Simulation summary

* Ag6BiSbSe6 in R3: AM05 heat of formation -0.07 eV per atom
* cubic aluminium phosphide: PET-OMat-S (machine-learned potential) heat of formation -0.63 eV per atom [experimental value: formation enthalpy = -39.8 kcal/mol, or -0.863 eV/atom (298 K)]
* Mg5ZnAl4N8 in P1: PET-OMAD-S+D3(BJ) (machine-learned potential) heat of formation -1.04 eV per atom
* millerite (NiS) in R3m: DFT-r2SCAN heat of formation -0.47 eV per atom [experimental value: formation enthalpy = -82 kJ/mol (millerite, 298.15 K)]
* YGaAlN3 in Cc: r2SCAN+D3(BJ)-ATM heat of formation -1.36 eV per atom
* brucite MgH2O2 in P-3m1: MACE-MPA-0+D3(BJ) (machine-learned potential) heat of formation -1.95 eV per atom [experimental value: formation enthalpy = -924.54 kJ/mol (298.15 K)]
* 2H-tin(IV) sulfide: rVV10 heat of formation -0.50 eV per atom [experimental value: formation enthalpy = -150 kJ/mol (298 K, thermochemical tables)]
* In5GaPSb2As3 in Cm: SevenNet-l3i5 (machine-learned potential) heat of formation -0.21 eV per atom
* Sr3SnTi2O9 in Cmmm: DFT-PBEsol heat of formation -2.95 eV per atom
* kesterite copper zinc tin sulfide: BLYP (remark: doubtful: it includes the strain energy of another functional's geometry) heat of formation -0.43 eV per atom [experimental value: formation enthalpy = -468 kJ/mol, or -0.606 eV per atom (at 298 K, by reaction calorimetry from simple sulphides)]
* TaVWN3 in P-6: PET-OMat-S (machine-learned potential) heat of formation -0.86 eV per atom
* Pt4Ag4MgPb3 in Pmm2: MACE-MPA-0 (machine-learned potential) heat of formation -0.10 eV per atom
* CeRu2Si2 in I4/mmm: PET-OMat-S (machine-learned potential) heat of formation -0.86 eV per atom
* In2Ga3AlAsP5 in P1: rSCAN (remark: doubtful: it includes the strain energy of another functional's geometry) heat of formation -0.49 eV per atom
* Hf3Si3N8 in Imm2: DFT-PBEsol (remark: doubtful: it includes the strain energy of another functional's geometry) heat of formation -1.23 eV per atom
* Zn5CdW2N8 in P1: DFT (LDA) (remark: doubtful: it includes the strain energy of another functional's geometry) heat of formation -0.62 eV per atom
* Hf8C5 in R-3m: revTPSS (remark: doubtful: it includes the strain energy of another functional's geometry) heat of formation -0.92 eV per atom
* Hf2ZrS2Se4 in Cm: r2SCAN+D3(BJ) heat of formation -1.67 eV per atom
* TiSnO4 in Cmmm: DFT-r2SCAN (remark: doubtful: it includes the strain energy of another functional's geometry) heat of formation -2.63 eV per atom
* Sb2STe2 in R3m, nanosheet, 1 layer: SevenNet-l3i5+D3(BJ) (machine-learned potential) heat of formation -0.10 eV per atom
* HfZrTiSe6 in P312: DFT (LDA) (remark: doubtful: it includes the strain energy of another functional's geometry) heat of formation -1.25 eV per atom
* In3GaN4 in P-43m: DFT-PBE heat of formation 0.02 eV per atom
* TiTa3C3 in R3m: PET-MAD-S 1.6 (machine-learned potential) heat of formation -0.80 eV per atom
* TaNbSe5 in P2/m: DFT-PBEsol heat of formation -0.36 eV per atom